double perovskite Sr2InNbO6 (P21/c): theory against experiment

### Volume
| source | value | notes |
|---|---|---|
| lab | 13.35 Å³/atom | diffraction |
| B3LYP | 13.71 Å³/atom | calculated |
| BLYP | 14.19 Å³/atom | calculated |
| PBE0 | 13.33 Å³/atom | calculated |
| MACE-MPA-0 (machine-learned potential) | 13.93 Å³/atom | calculated |
| r2SCANh | 13.32 Å³/atom | calculated |
| DFT-r2SCAN | 13.43 Å³/atom | calculated |
| DFT (LDA) | 12.9 Å³/atom | calculated |
| DFT-PBE | 13.77 Å³/atom | calculated |
| DFT-PBEsol | 13.28 Å³/atom | calculated |
| RPBE | 14.16 Å³/atom | calculated |
| HSE06+D3 | 13.01 Å³/atom | calculated |
| DFT-HSE06 | 13.34 Å³/atom | calculated |
| r2SCAN+D3 | 13.31 Å³/atom | calculated |
| HSEsol | 13.02 Å³/atom | calculated |